Calculated properties

According to r²SCAN, Ca2MgRuO6 (P21/c) (at 300 K) has a lattice thermal conductivity (a) of 5.0 W/(m K), a lattice thermal conductivity (b) of 4.9 W/(m K) and a lattice thermal conductivity (c) of 5.8 W/(m K).

According to r²SCAN+U, ZnCoF<sub>4</sub> (P2<sub>1</sub>/c, no. 14) (at a temperature of 300 K) has a lattice thermal conductivity of 7.7 W/(m K), an isotopically pure lattice thermal conductivity of 7.8 W/(m K), a lattice thermal conductivity in 100 nm grains of 6.1 W/(m K), a lattice thermal diffusivity of 2.5 mm²/s, an isochoric heat capacity of 3.07 MJ/(m³ K) and a heat capacity weighted anharmonic linewidth percent of frequency of 2.8.

According to r²SCAN, Sc<sub>3</sub>SnS<sub>6</sub> (R-3, no. 148) (at a temperature of 600 K) has a lattice thermal conductivity of 1.9 W/(m K), an isotopically pure lattice thermal conductivity of 1.9 W/(m K), a lattice thermal conductivity in 100 nm grains of 1.5 W/(m K), a lattice thermal diffusivity of 1.1 mm²/s, an isochoric heat capacity of 1.81 MJ/(m³ K) and a heat capacity weighted anharmonic linewidth percent of frequency of 3.9.

According to r²SCAN+rVV10, BaCaZnP2 (Cmc21) (at 300 K) has a lattice thermal conductivity (a) of 4.2 W/(m K), a lattice thermal conductivity (b) of 1.6 W/(m K) and a lattice thermal conductivity (c) of 2.2 W/(m K).

At the r²SCAN+rVV10 level, CsYCdSe<sub>3</sub> (Cmcm, no. 63) (at a temperature of 300 K) shows a lattice thermal conductivity of 1.4 W/(m K), an isotopically pure lattice thermal conductivity of 1.4 W/(m K), a lattice thermal conductivity in 100 nm grains of 1.2 W/(m K), a lattice thermal diffusivity of 1.1 mm²/s, an isochoric heat capacity of 1.29 MJ/(m³ K) and a heat capacity weighted anharmonic linewidth percent of frequency of 2.0.

At the r²SCAN level, Ca<sub>2</sub>Si<sub>5</sub>N<sub>8</sub> (Cc, no. 9) (at a temperature of 300 K) shows a lattice thermal conductivity of 6.2 W/(m K), an isotopically pure lattice thermal conductivity of 6.3 W/(m K), a lattice thermal conductivity in 100 nm grains of 3.9 W/(m K), a lattice thermal diffusivity of 3.0 mm²/s, an isochoric heat capacity of 2.07 MJ/(m³ K) and a heat capacity weighted anharmonic linewidth percent of frequency of 1.3.

According to r²SCAN+rVV10, orthorhombic Ba2ScGaSe5 (Cmc2_1, no. 36) (at 300 K) has a lattice thermal conductivity (a) of 3.5 W/(m K), a lattice thermal conductivity (b) of 0.98 W/(m K) and a lattice thermal conductivity (c) of 1.4 W/(m K).

At the r²SCAN level, scheelite-type barium tungsten oxide (at a temperature of 300 K) shows a lattice thermal conductivity (a) of 2.7 W/(m K), a lattice thermal conductivity (b) of 2.7 W/(m K) and a lattice thermal conductivity (c) of 2.3 W/(m K). Experimentally, it has a thermal conductivity of 2.32 W/(m K) (in the basal plane, at 323 K, by the laser flash method, on a single crystal) and a thermal conductivity of 2.256 W/(m K) (single crystal, along c, 323.15 K, laser flash diffusivity with measured specific heat and density).

At the r²SCAN level, SrZnAs<sub>2</sub>O<sub>7</sub> (P2<sub>1</sub>/c, no. 14) (at a temperature of 300 K) shows a lattice thermal conductivity of 2.1 W/(m K), an isotopically pure lattice thermal conductivity of 2.1 W/(m K), a lattice thermal conductivity in 100 nm grains of 1.7 W/(m K), a lattice thermal diffusivity of 0.95 mm²/s, an isochoric heat capacity of 2.24 MJ/(m³ K) and a heat capacity weighted anharmonic linewidth percent of frequency of 2.5.

At the r²SCAN level, Nb5Si3 (I4/mcm) (at 600 K) (remark: metallic, and in good metals electrons carry most of the heat; by r2SCAN, their part is 29 W/(m K) at 300 K; the lattice part leaves out scattering by electrons, so may be too high) shows a lattice thermal conductivity of 6.2 W/(m K), an isotopically pure lattice thermal conductivity of 6.2 W/(m K), a lattice thermal conductivity in 100 nm grains of 4.5 W/(m K), a lattice thermal diffusivity of 2.5 mm²/s, an isochoric heat capacity of 2.51 MJ/(m³ K) and a heat capacity weighted anharmonic linewidth percent of frequency of 1.4.

According to r²SCAN+rVV10, ordered CaTe<sub>0.5</sub>Se<sub>0.5</sub> (R-3m, no. 166) (at a temperature of 300 K) has a lattice thermal conductivity of 6.8 W/(m K), an isotopically pure lattice thermal conductivity of 7.2 W/(m K), a lattice thermal conductivity in 100 nm grains of 4.3 W/(m K), a lattice thermal diffusivity of 4.9 mm²/s, an isochoric heat capacity of 1.38 MJ/(m³ K) and a heat capacity weighted anharmonic linewidth percent of frequency of 1.2.

According to r²SCAN, fergusonite neodymium orthoniobate (at a temperature of 300 K) has a lattice thermal conductivity of 3.7 W/(m K), an isotopically pure lattice thermal conductivity of 3.7 W/(m K), a lattice thermal conductivity in 100 nm grains of 3.0 W/(m K), a lattice thermal diffusivity of 1.6 mm²/s, an isochoric heat capacity of 2.38 MJ/(m³ K) and a heat capacity weighted anharmonic linewidth percent of frequency of 2.7.